Simulation summary

When Ca$_4$Sn$_2$SeO$_7$ in Pm is calculated with DFT-HSE06, the computed energy gap is 1.38 eV. We ran HISS+SOC on Y$_3$Au$_2$Ag in P4/mmm and found that its computed energy gap is 0.00 eV. We ran DFT-HSE06 on Ta4Au in Fmmm (-1% biaxial strain in the (010) plane) and found that its computed energy gap is 0.00 eV. We ran DFT-HSE06 on KCuSe in Cmcm and found that its computed energy gap is 2.64 eV. We ran LDA (VWN) on LuCoPO in P4/nmm and found that its computed energy gap is 0.00 eV. Experimentally, unstrained Al5C3N (alloy, P63/mmc) has a band gap of 2.2 eV. We ran DFT-HSE06 on Al5C3N in P63mc (+3% biaxial strain in the (10-10) plane) and found that its computed energy gap is 1.29 eV. We ran DFT-PBEsol on BaAu2O2 in I41/amd and found that its computed energy gap is 1.44 eV. We ran DFT-HSE06 on Ti$_3$GaC$_2$ MAX phase and found that its computed energy gap is 0.00 eV.